Q: What does PBEsol give for rhombohedral elemental bismuth [R$\bar{3}$m, No. 166] (remark: doubtful: the k-mesh, or the interpolation on it, may be too coarse)?
A: The near-Fermi-level density of states (DOS, window half-width ≈ 0.2 eV) is 0.114 states/eV per atom.

Task: estimate the r2SCAN+rVV10 result for Rh$_{2}$Mo [I4/mmm, No. 139].
Answer: near-Fermi-level density of states (DOS, window half-width ≈ 0.2 eV) 0.746 states/eV per atom and mean carrier speed at the Fermi energy 5.626 10⁵ m/s

Task: estimate the r2SCAN+D3(BJ) result for Sc$_{4}$La$_{2}$As$_{2}$S [Cm, No. 8].
Answer: near-Fermi-level density of states (DOS, window half-width ≈ 0.2 eV) 0.835 states/eV per atom

Q: What does r2SCAN give for Al$_{3}$GaAsSb$_{3}$ [P3m1, No. 156] (remark: doubtful: the k-mesh, or the interpolation on it, may be too coarse)?
A: The near-Fermi-level density of states (DOS, window half-width ≈ 0.2 eV) is 0.022 states/eV per atom.

Q: What does PBEsol give for NiW$_{3}$Ti$_{2}$ [C2, No. 5]?
A: The near-Fermi-level density of states (DOS, window half-width ≈ 0.2 eV) is 0.962 states/eV per atom.

Q: What does PBEsol give for Ga$_{5}$Ru$_{2}$Sr [Immm, No. 71] (+4.5% shear, axes [010] and [100])?
A: The near-Fermi-level density of states (DOS, window half-width ≈ 0.2 eV) is 0.502 states/eV per atom, the elastic strain energy is 5.483 meV/atom and the shear stress is 2.129 GPa.

Task: estimate the HSE12 result for YMg2La [Fm-3m].
Answer: near-Fermi-level density of states (DOS, window half-width ≈ 0.2 eV) 0.751 states/eV per atom and mean carrier speed at the Fermi energy 4.897 10⁵ m/s

Q: What does TM give for Zr4CoPdP2 [Pm]?
A: The near-Fermi-level density of states (DOS, window half-width ≈ 0.2 eV) is 0.688 states/eV per atom.

Q: What does rMS-RPBEl give for AuRhFe [P4/nmm, No. 129]?
A: The near-Fermi-level density of states (DOS, window half-width ≈ 0.2 eV) is 0.898 states/eV per atom, the spin polarisation of the electronic states near the Fermi level is -17.34 % and the maximum spin magnetic moment on a single atom is 3.011 μB.

Task: estimate the HSE06 result for Au$_{2}$Co$_{7}$ [P$\bar{3}$1m, No. 162] (in the unit cell of Pd$_{7}$Au$_{2}$).
Answer: near-Fermi-level density of states (DOS, window half-width ≈ 0.2 eV) 0.238 states/eV per atom, spin polarisation of the electronic states near the Fermi level -7.42 % and maximum spin magnetic moment on a single atom 2.392 μB

Task: estimate the PBEsol result for Pd$_{5}$MnSi [P4/mmm, No. 123] (+3.6% equibiaxial strain in (001), other strain components zero).
Answer: near-Fermi-level density of states (DOS, window half-width ≈ 0.2 eV) 0.356 states/eV per atom, spin polarisation of the electronic states near the Fermi level 15.30 %, maximum spin magnetic moment on a single atom 3.917 μB, magnetocrystalline anisotropy energy (positive for an easy axis) -0.030 meV/atom, K$_{u}$ -0.303 MJ/m³ and M$_{orb}$ for the most magnetic atomic species 0.014 μB

Q: What does r2SCAN give for AlCo$_{2}$Ta [Fm$\bar{3}$m, No. 225] ((110) biaxial strain, ε = -1%)?
A: The near-Fermi-level density of states (DOS, window half-width ≈ 0.2 eV) is 0.200 states/eV per atom, the mean carrier speed at the Fermi energy is 4.876 10⁵ m/s, the spin polarisation of the electronic states near the Fermi level is 100 % and the maximum spin magnetic moment on a single atom is 1.145 μB.
Experiment gives unstrained AlCo2Ta (Fm-3m) an ordered moment of 0.75 μB (for Co).

Task: estimate the OFR2 result for Mn$_{4}$WHf [F$\bar{4}$3m, No. 216] (under uniaxial strain of +4.5% in the [111] direction, other dimensions fixed) (remark: doubtful: the average over energy may be far from the value at the Fermi level itself, and can even change the other way).
Answer: near-Fermi-level density of states (DOS, window half-width ≈ 0.2 eV) 1.628 states/eV per atom

Q: What does PBEsol give for LaYFe2CSi2 [Cm] (+2.4% uniaxial strain along [010], other dimensions held)?
A: The near-Fermi-level density of states (DOS, window half-width ≈ 0.2 eV) is 0.486 states/eV per atom, the elastic strain energy is 7.104 meV/atom and the uniaxial stress σ (positive in tension) is 5.810 GPa.

Q: What does AM05 give for Al$_{2}$Ag$_{3}$Sr [P6/mmm, No. 191] (under uniaxial strain of -1.5% in the [0001] direction)?
A: The near-Fermi-level density of states (DOS, window half-width ≈ 0.2 eV) is 0.492 states/eV per atom and the uniaxial stress σ (positive in tension) is -1.367 GPa.

Q: What does HSE06 give for Mg5Pd4Pt [P4/mmm] (+2.25% shear strain between [100] and [001]) (remark: doubtful)?
A: The near-Fermi-level density of states (DOS, window half-width ≈ 0.2 eV) is 0.229 states/eV per atom.

Task: estimate the LDA result for HfTe [P4/nmm, No. 129].
Answer: near-Fermi-level density of states (DOS, window half-width ≈ 0.2 eV) 0.524 states/eV per atom and mean carrier speed at the Fermi energy 3.587 10⁵ m/s

Q: What does TM give for CoCrF$_{6}$ [R$\bar{3}$, No. 148]?
A: The near-Fermi-level density of states (DOS, window half-width ≈ 0.2 eV) is 0.654 states/eV per atom, the spin polarisation of the electronic states near the Fermi level is -100 % and the maximum spin magnetic moment on a single atom is 2.968 μB.

Task: estimate the PBEsol result for MnLu$_{6}$As$_{2}$ [P$\bar{6}$2m, No. 189].
Answer: near-Fermi-level density of states (DOS, window half-width ≈ 0.2 eV) 0.668 states/eV per atom and maximum spin magnetic moment on a single atom 0.799 μB

Q: What does LDA give for MnGe [P213] (spins parallel)?
A: The near-Fermi-level density of states (DOS, window half-width ≈ 0.2 eV) is 0.982 states/eV per atom, the spin polarisation of the electronic states near the Fermi level is -18.38 % and the maximum spin magnetic moment on a single atom is 1.076 μB.
In experiments on MnGe (B20 cubic, P213), the ordered moment is 1.83 μB (for Mn, 10 K, neutron powder diffraction).

Q: What does OFR2 give for zirconium(IV) telluride (ZrTe$_{2}$) [P6$_{3}$mc, No. 186] (under uniaxial strain of +2.4% in the [11$\bar{2}$0] direction)?
A: The near-Fermi-level density of states (DOS, window half-width ≈ 0.2 eV) is 0.267 states/eV per atom.

Task: estimate the SCAN result for Nb3In [Pm-3n] (+1% biaxial strain in the (001) plane).
Answer: near-Fermi-level density of states (DOS, window half-width ≈ 0.2 eV) 1.448 states/eV per atom

Q: What does HSE06 give for Al$_{3}$Cu$_{2}$CoHfScLi [Pm, No. 6]?
A: The near-Fermi-level density of states (DOS, window half-width ≈ 0.2 eV) is 0.400 states/eV per atom.

Task: estimate the r2SCAN result for Ag3RhCo6 [P3m1].
Answer: near-Fermi-level density of states (DOS, window half-width ≈ 0.2 eV) 0.654 states/eV per atom, spin polarisation of the electronic states near the Fermi level -53.63 % and maximum spin magnetic moment on a single atom 2.018 μB

Q: What does LDA give for Au$_{2}$Nb [P6/mmm, No. 191] ((11$\bar{2}$0) biaxial strain, ε = -3%)?
A: The near-Fermi-level density of states (DOS, window half-width ≈ 0.2 eV) is 0.320 states/eV per atom.

Task: estimate the HSE12 result for diiron silicide (Fe$_{2}$Si) [P$\bar{3}$m1, No. 164] (under uniaxial strain of +0.8% in the [0001] direction).
Answer: near-Fermi-level density of states (DOS, window half-width ≈ 0.2 eV) 0.288 states/eV per atom, spin polarisation of the electronic states near the Fermi level -28.29 % and maximum spin magnetic moment on a single atom 3.057 μB

Q: What does MS1 give for Ga$_{3}$NbAl$_{4}$ [I4/mmm, No. 139]?
A: The near-Fermi-level density of states (DOS, window half-width ≈ 0.2 eV) is 0.353 states/eV per atom.

Task: estimate the SOGGA result for NiCo$_{2}$Ta [I$\bar{4}$m2, No. 119] (+4.5% shear, axes [100] and [001]).
Answer: near-Fermi-level density of states (DOS, window half-width ≈ 0.2 eV) 0.865 states/eV per atom, mean carrier speed at the Fermi energy 2.244 10⁵ m/s, spin polarisation of the electronic states near the Fermi level -50.22 % and maximum spin magnetic moment on a single atom 0.957 μB

Q: What does PBEsol give for Zr$_{4}$Mg$_{5}$ [I4/mmm, No. 139]?
A: The near-Fermi-level density of states (DOS, window half-width ≈ 0.2 eV) is 0.740 states/eV per atom, the polycrystalline shear modulus in the Voigt-Reuss-Hill approximation is 31.42 GPa, the VRH-averaged elastic modulus E is 80.12 GPa, the elastic constant C$_{11}$ is 98.09 GPa, the elastic constant C$_{12}$ is 24.84 GPa and the elastic constant C$_{13}$ is 52.94 GPa.

Task: estimate the PBEsol result for Ga$_{5}$Al$_{3}$Ca$_{2}$ [Amm2, No. 38] ((010) biaxial strain, ε = +2%).
Answer: near-Fermi-level density of states (DOS, window half-width ≈ 0.2 eV) 0.230 states/eV per atom and average in-plane stress (tensile positive) 2.238 GPa

Q: What does r2SCAN give for Mg3Y3PtCu2 [P-62m]?
A: The near-Fermi-level density of states (DOS, window half-width ≈ 0.2 eV) is 0.948 states/eV per atom.

Task: estimate the PBEsol result for Zn$_{4}$Pd$_{3}$Mn [P4/mmm, No. 123] ((001) biaxial strain, ε = +2%).
Answer: near-Fermi-level density of states (DOS, window half-width ≈ 0.2 eV) 0.401 states/eV per atom, spin polarisation of the electronic states near the Fermi level -19.30 %, maximum spin magnetic moment on a single atom 3.128 μB, elastic strain energy 3.403 meV/atom and average in-plane stress (tensile positive) 2.211 GPa